Calculations on ZrNiCuAl (space group F-43m) with MS-PBEl yield an atomic volume of 14.5 Å3/atom. Measurements on MnSnF6 (R-3) find a volume of 14.93 Å³/atom (diffraction). Calculations on MnSnF6 (space group Fm-3m) with AM05 (remark: not the ground state) yield an atomic volume of 17.1 Å3/atom. Calculations on HfSi3C4 (space group P-4m2) with SevenNet-0 (machine-learned potential) yield an atomic volume of 11.7 Å3/atom. With r2SCAN+rVV10+SOC, we obtain for Ca2La2Ir3RuSn4 (space group Fmm2) an atomic volume of 23.8 Å3/atom.